crystal & space group & case & method & remark & result & measured \\
\hline
ε-indium(III) sulfide & - & +1.6% biaxial strain in the (0001) plane & GGA-PBE & - & lattice constant a 6.769 Å; lattice constant c 17.64 Å; density 4.638 g/cm³; mean distance to the nearest neighbour 2.615 Å; shortest distance from S to its first shell of neighbours 2.615 Å; longest distance from S to its first shell of neighbours 2.749 Å & unstrained In2S3 (R-3c): a = 6.561, c = 17.57 Å (diffraction); unstrained In2S3 (β, I41/amd): density 4.63 g/cm³ (300 K) \\
ruthenium diselenide & Pa-3 & - & PBE+D3(BJ) & - & Poisson's ratio (Hill average) 0.231; longitudinal speed of sound in a polycrystal 5.910 km/s; transverse speed of sound in a polycrystal 3.494 km/s; elastic Debye temperature 444.5 K & - \\
Ta₂NbCrN₄ & P3m1 & +1.2% biaxial strain in the (0001) plane & GGA-PBE & doubtful & strain normal to the (0001) plane -1.190 % & - \\
Ti3InN4 & Pm-3m & - & PET-OMat-S (machine-learned potential) & - & bulk modulus 231 GPa & - \\
niobium monocarbide & P6₃/mmc & - & GGA-PBE & - & lattice constant a 3.705 Å; lattice constant c 4.442 Å; density 6.596 g/cm³; mean distance to the nearest neighbour 2.139 Å & NbC (cubic, Fm-3m): density 7.82 g/cm³ (298 K) \\
Sr₄TiV₃O₁₂ & C2/m & - & PBE+U & - & largest spin moment on one atom 1.020 μB & - \\
Al₄P₂AsSb & Pmm2 & -2% biaxial strain in the (010) plane & PET-OMat-S (machine-learned potential) & without LO-TO splitting & highest zone-center phonon frequency 409 cm-1 & - \\
platinum dioxide & - & sheet & HSE06 & - & computed smallest direct gap 3.859 eV & - \\
Hg₂SeTe & P-4m2 & - & GGA-PBE & - & lowest optical phonon at the zone centre (negative if imaginary) 14.89 cm⁻¹ & - \\
HfTiSi₂ & P2₁/m & +2% uniaxial strain along [010], other dimensions held & GGA-PBE & - & density of states within about 0.2 eV of the Fermi level 0.276 states/eV per atom; energy relative to the unstrained cell 4.778 meV/atom; uniaxial stress, positive in tension 4.755 GPa & - \\
Cu₄ClI₃ & Cm & at 2 GPa & GGA-PBEsol & - & computed band gap 0.8 eV & - \\
TiW2 & Cmmm & +0.75% biaxial strain in the (001) plane & revPBE & - & density of states within about 0.2 eV of the Fermi level 1.009 states/eV per atom; energy relative to the unstrained cell 1.874 meV/atom; mean in-plane stress, positive in tension 2.297 GPa & - \\
Sr₂NbTiO₆ & P4/mmm & +4.5% biaxial strain in the (001) plane & GGA-PBEsol & - & strain normal to the (001) plane -2.045 % & - \\
2H-SiC & P63mc & -2.25% uniaxial strain along [11-20], other dimensions held & GFN1-xTB (tight binding) & - & computed band gap 2.5 eV & unstrained SiC (2H, P63mc): band gap 3.2 eV \\
ScGa₃N₄ & Pm-3m & - & GGA-PBE & - & bulk modulus 195 GPa & - \\
HfWTi₃C₅ & R3m & +2% uniaxial strain along [0001] & PET-OMAD-S (machine-learned potential) & - & energy relative to the unstrained cell 4.369 meV/atom; uniaxial stress, positive in tension 6.918 GPa & - \\
Co₄GeSi₃ & P2₁ & +4.5% shear strain between [100] and [010] & GGA-PBEsol & - & mean distance to the nearest neighbour 2.297 Å; shortest distance from Ge to its first shell of neighbours 2.313 Å; longest distance from Ge to its first shell of neighbours 2.829 Å & - \\
KCuH₂O₂ & C2 & - & GGA-PBEsol & - & density 2.746 g/cm³; mean distance to the nearest neighbour 1.397 Å; lattice constant a 7.238 Å; lattice constant b 6.027 Å; lattice constant c 3.971 Å; β of the conventional cell 107.4 ° & - \\
Pb5Se2Te3 & C2/m & +0.5% biaxial strain in the (001) plane & GFN1-xTB (tight binding) & - & energy relative to the unstrained cell 0.842 meV/atom; mean in-plane stress, positive in tension 0.941 GPa & - \\
Au₃Pd₂Cu₂Al₂ & P3m1 & +1.5% uniaxial strain along [0001], other dimensions held & GGA-PBE & - & density of states within about 0.2 eV of the Fermi level 0.344 states/eV per atom & - \\
W2SeTe3 & P-3m1 & - & rVV10 & - & volume 25 Å³/atom & - \\
NaLiSe₂ & P-6m2 & - & PBE+D3(BJ) & doubtful: it includes the strain energy of another functional's geometry & formation energy -0.9 eV/atom & - \\
TeO3 & R-3c & -1.5% biaxial strain in the (0001) plane & HSE06@PBE & - & computed band gap 2.7 eV & unstrained TeO3 (R-3c): optical gap 3.1 eV (at an unstated temperature, by diffuse reflectance) \\
WMoS₄ & - & sheet, on the lattice of WMoSe4 & r²SCAN & - & ionization energy 5.7 eV & - \\